DFT results

Crystal; Space group; System; measured; Functional; Remark; Result
Zr; -; (10-11) film, about 10 Å thick; -; PBE; -; density of states within about 0.2 eV of the Fermi level 1.516 states/eV per atom
NaNO2; Imm2; neutral Na vacancy, 32-atom cell; -; PBE; -; "net spin moment of the cell 1 μB; largest spin moment on one atom 0.149 μB"
K2NiF4-type strontium orthotitanate; -; (001) face, 18.8 Å thick layer; -; WC; -; electron affinity 1.61 eV
B2NP; R3m, rhombohedral; (11-20) face, 8.7 Å thick layer; -; optB88-vdW; doubtful: it includes the strain energy of another functional's geometry; surface energy 0.69 J/m2
NbB (niobium monoboride); -; film, in (001) orientation,, film thickness ~8 Å; -; r2SCAN; -; work function 3.44 eV
Na2Be2O3; P21/c, monoclinic; (001) face, 12.3 Å thick layer; -; MACE-MPA-0+D3(BJ) (machine-learned potential); -; surface energy 1.06 J/m2
BiSeI (bismuth selenoiodide); Pnma, orthorhombic; Te atom occupying an I lattice site, site fraction 1/8; undoped BiSeI (Pnma): band gap = 1.29 eV (powder, diffuse reflectance); LDA; -; "theoretical widest gap near the Fermi level 0.824 eV; theoretical gap between filled and empty levels 0.077 eV"
hexagonal InGaO3; -; (10-10) face, 5.7 Å thick layer; -; LDA; -; electron affinity 5.19 eV